Calculated properties

zinc-blende BP (F-43m) / revPBE (remark: without LO-TO splitting) / highest optical phonon frequency at Γ 793 cm^-1; vs measured: highest zone-centre phonon = 794 cm⁻¹ (zinc blende, 300 K, Raman scattering)
chalcopyrite silver gallium ditelluride / AM05 (remark: without LO-TO splitting) / highest optical phonon frequency at Γ 198 cm^-1
calcite-type ferric borate (R-3c) / PBEsol, harmonic, on the crystal relaxed again in that (remark: without LO-TO splitting) / highest optical phonon frequency at Γ 1185 cm^-1
delafossite LaCuO2 / PET-MAD, harmonic, on a structure that the potential relaxed and DFT didn't (remark: without LO-TO splitting) / highest optical phonon frequency at Γ 651 cm^-1; vs measured: highest zone-centre phonon = 652 cm⁻¹ (3-layer polytype, powder, Raman)
LiV3O8 (P21/m) / BLYP (remark: without LO-TO splitting) / highest optical phonon frequency at Γ 1007 cm^-1
scheelite-type barium tungsten oxide (I4_1/a) / rVV10 (remark: without LO-TO splitting) / highest optical phonon frequency at Γ 893 cm^-1; vs measured: highest zone-centre phonon = 926 cm⁻¹ (scheelite, single crystal, 300 K, Raman scattering)
TbMnO3 (Pnma) / HSEsol (remark: without LO-TO splitting) / highest optical phonon frequency at Γ 695 cm^-1; vs measured: highest zone-centre phonon = 612.2 cm⁻¹ (powder, polarized micro-Raman at room temperature)
TiS3 (P21/m) / PET-OMat, harmonic, on a structure that the potential relaxed and DFT didn't (remark: without LO-TO splitting) / highest optical phonon frequency at Γ 545 cm^-1; vs measured: highest zone-centre phonon = 559 cm⁻¹ (type B, Ag diatomic stretching mode, Raman scattering)
zinc-blende indium(III) phosphide / r²SCAN (remark: without LO-TO splitting) / highest optical phonon frequency at Γ 296 cm^-1; vs measured: highest zone-centre phonon = 306.9 cm⁻¹ (zinc blende (B3), confocal micro-Raman)
wurtzite GaN (P63mc) / PET-MAD, harmonic, on a structure that the potential relaxed and DFT didn't (remark: without LO-TO splitting) / highest optical phonon frequency at Γ 682 cm^-1; vs measured: highest zone-centre phonon = 692 cm⁻¹ (300 K, inelastic x-ray scattering)
cubic BZO (Pm-3m) / r²SCANh (remark: without LO-TO splitting) / highest optical phonon frequency at Γ 501 cm^-1; vs measured: highest zone-centre phonon = 516 cm⁻¹ (cubic perovskite, single crystal, infrared reflectivity with Kramers-Kronig analysis)
corundum-type Mg4Ta2O9 (P-3c1) / revTPSS (remark: without LO-TO splitting) / highest optical phonon frequency at Γ 804 cm^-1; vs measured: highest zone-centre phonon = 823 cm⁻¹ (powder, 84 K, Raman scattering)
wurtzite aluminium nitride (P6_3mc) / PET-OMat, harmonic, on a structure that the potential relaxed and DFT didn't (remark: without LO-TO splitting) / highest optical phonon frequency at Γ 705 cm^-1; vs measured: AlN (F-43m): highest zone-centre phonon = 646 cm⁻¹ (film, infrared spectroscopic ellipsometry)
cubic dimagnesium silicide / vdW-DF2 (remark: without LO-TO splitting) / highest optical phonon frequency at Γ 246 cm^-1; vs measured: highest zone-centre phonon = 266.9 cm⁻¹ (300 K, infrared-active TO mode)
Ta2AlC MAX phase / r²SCAN0 (remark: without LO-TO splitting) / highest optical phonon frequency at Γ 695 cm^-1
MAX-phase V2GeC / HSE06 (remark: without LO-TO splitting) / highest optical phonon frequency at Γ 674 cm^-1
KYbW2O8 (C2/c) / PET-OMat, harmonic, on a structure that the potential relaxed and DFT didn't (remark: without LO-TO splitting) / highest optical phonon frequency at Γ 889 cm^-1
tetragonal potassium hydrogen fluoride / PBEsol, harmonic, on the crystal relaxed again in that (remark: without LO-TO splitting) / highest optical phonon frequency at Γ 1573 cm^-1; vs measured: highest zone-centre phonon = 1450 cm⁻¹ (infrared absorption between 90 and 293 K)
tetragonal spinel trimanganese tetroxide / BEEF-vdW (remark: without LO-TO splitting) / highest optical phonon frequency at Γ 579 cm^-1; vs measured: highest zone-centre phonon = 660 cm⁻¹ (tetragonal spinel, single crystal, 300 K, Raman scattering)
barium ferrite (BaFe12O19) (P6_3/mmc) / BLYP (remark: without LO-TO splitting) / highest optical phonon frequency at Γ 565 cm^-1; vs measured: BaFe12O19 (M-type hexaferrite (magnetoplumbite), P63/mmc): highest zone-centre phonon = 720 cm⁻¹ (film, Raman scattering)
antimony selenide iodide (SbSeI) (Pnma) / RPBE (remark: it relaxed far from the starting structure; without LO-TO splitting) / highest optical phonon frequency at Γ 227 cm^-1; vs measured: SbSeI (Pnma): highest zone-centre phonon = 207 cm⁻¹ (film, Raman)
Ta4AlC3 MAX phase / optB88-vdW (remark: without LO-TO splitting) / highest optical phonon frequency at Γ 702 cm^-1; vs measured: highest zone-centre phonon = 685 cm⁻¹ (α, highest Raman-active mode, E1g, Raman spectroscopy)
alpha-Sn (Fd-3m) / revPBE+D3 (remark: without LO-TO splitting) / highest optical phonon frequency at Γ 185 cm^-1; vs measured: Sn (alpha-Sn, diamond structure, Fd-3m): highest zone-centre phonon = 197 cm⁻¹ (film, Raman spectroscopy)
Ba2YCu3O7 (Pmmm) / vdW-DF3-opt2 (remark: without LO-TO splitting) / highest optical phonon frequency at Γ 576 cm^-1